Calculated properties

At the r²SCAN+rVV10 level, PdLaSb in #216 shows a formation energy of -1.23 eV/atom. At the LAK level, Mg2Li5P3 in #164 shows a formation energy of -0.78 eV/atom. At the r²SCAN+U level, Co2Sr3O5Cl2 in #68 shows a formation energy of -2.31 eV/atom. According to r²SCAN, Ti2ThH6 in #146 has a formation energy of -0.53 eV/atom. According to r²SCAN, NbKO3 in #160 has a formation energy of -1.98 eV/atom. As measured, NbKO3 (orthorhombic perovskite, Amm2) has a formation enthalpy of -1336 kJ/mol (powder, 298 K, oxide melt solution calorimetry with thermochemical cycle). At the HSEsol level, SnCdTl2Te4 in #121 shows a formation energy of -0.36 eV/atom. According to PBE, ZrVCoAl in F-43m has a formation energy of -0.27 eV/atom. At the r²SCAN+U level, Na3CuFe2O6 in C2/m shows a formation energy of -1.59 eV/atom. According to r²SCAN, La2MnO4 in Cmce has a formation energy of -3.10 eV/atom. According to r²SCAN+rVV10, CoNaKO3 in #9 has a formation energy of -1.47 eV/atom. According to r²SCAN, FeNa2P in #129 has a formation energy of -0.33 eV/atom. At the r²SCAN level, Sn2Co6Mn3As in #63 shows a formation energy of -0.10 eV/atom. According to r²SCAN, NaBF4 in P21/m has a formation energy of -3.16 eV/atom. When NaBF4 (Cmcm) is measured, the formation enthalpy is -1844.7 kJ/mol (298 K). According to r²SCAN+U, UThCl8 in #82 has a formation energy of -2.29 eV/atom. According to r²SCAN, Y3Gd2P4 in #12 has a formation energy of -1.62 eV/atom. According to r²SCAN, PbGeF6 in R-3 has a formation energy of -2.69 eV/atom. According to r²SCAN+rVV10, InLuK2Br6 in #7 has a formation energy of -1.78 eV/atom. At the r²SCAN level, Mo2CrRbO8 in #147 shows a formation energy of -2.26 eV/atom. According to r²SCAN, Zn2Fe(CN)6 in P-31m has a formation energy of 0.14 eV/atom. When Zn2Fe(CN)6 (phase not stated) is measured, the formation enthalpy is 49.4 kcal/mol (298 K). At the r²SCAN level, Ga3CuSc2 in #156 shows a formation energy of -0.63 eV/atom. According to HSEsol, SrBiO2Br in Cmcm has a formation energy of -2.04 eV/atom. At the r²SCAN+U+rVV10 level, BeMnWBr7 in C2221 shows a formation energy of -0.92 eV/atom. At the PBE level, trigonal Te in #152 shows a formation energy of 0.00 eV/atom. As measured, Te (amorphous) has a formation enthalpy of 2.7 kcal/mol (298 K, relative to crystalline Te). According to r²SCAN, Nb2TiEuN4 in #164 has a formation energy of -1.47 eV/atom.